Simulation summary

PET-MAD-S 1.6 (machine-learned potential) gives CuAu-ordered InGaSb2 a volume of 31.9 Å³/atom.
r²SCAN predicts that Ti3WIrCu5 (Amm2) has a N(E) within ~0.2 eV of E_F of 0.643 states/eV per atom.
PBEsol gives Co1 Hf1 Si1 (F-43m, no. 216) (under biaxial strain of -1.5% in the (110) plane) a volume of 15.4 Å³/atom.
PBEsol predicts that hawleyite (cadmium(II) sulfide) (at 2 GPa) has a volume of 24.1 Å³/atom. In experiments on CdS (F-43m) at ambient pressure, the volume is 24.81 Å³/atom (diffraction).
GW (G0W0@PBE) gives AgAlS2 (P3m1) (+1% uniaxial strain along [1-100]) a calculated bandgap of 2.80 eV. In experiments on unstrained AgAlS2 (I-42d), the band gap is 3.19 eV (single crystal, 300 K, thermoreflectance).
r²SCAN gives Mo1 O6 V2 (P42/mnm, no. 136) a N(E) within ~0.4 eV of E_F of 0.414 states/eV per atom, a spin polarization around the Fermi energy of 53.67 % and a largest atomic spin magnetic moment of 0.990 μB.
PBE gives gamma-zirconium monohydride (P42/mmc, no. 131) (at 6 GPa) a lattice constant a of 3.170 Å, a cell length c of 4.971 Å, a crystal density of 6.133 g/cm^3, a mean NN distance of 2.014 Å, a shortest Zr–X distance (X in the first shell) of 2.014 Å and a d_max from Zr to its first coordination shell of 2.014 Å. Measurements on ZrH (P42/mmc) at ambient pressure find a = 3.243, c = 4.948 Å (diffraction).
HSE06 predicts that Ge2 In1 Sb1 Te5 (P3m1, no. 156) has a calculated minimum direct band gap of 0.868 eV.
PBEsol predicts that CdZnO2 (P3m1) (+1.5% uniaxial strain along [0001]) has a lattice constant a of 3.364 Å, a cell length c of 17.12 Å, a crystal density of 6.228 g/cm^3, a mean NN distance of 2.052 Å, a shortest Zn–X distance (X in the first shell) of 1.944 Å and a d_max from Zn to its first coordination shell of 2.033 Å.
SevenNet-l3i5 (machine-learned potential) predicts that Ni4AuCuSn2 (Amm2) has a G_Hill of 30.02 GPa, an E_VRH of 84.02 GPa, a Poisson's ratio (Hill) of 0.400, a polycrystalline longitudinal sound velocity of 4.098 km/s, a polycrystalline transverse sound velocity of 1.676 km/s and a Debye temperature Θ_D from the average sound velocity of 233.1 K.
LDA predicts that rocksalt germanium monotelluride has a volume of 26.0 Å³/atom. When it is measured, the volume is 27.16 Å³/atom (diffraction).
PBEsol predicts that B2 Fe1 Pt1 (Imma, no. 74) (with the lattice vectors of FeNiB2) has a net spin moment of 0.12 μB per atom.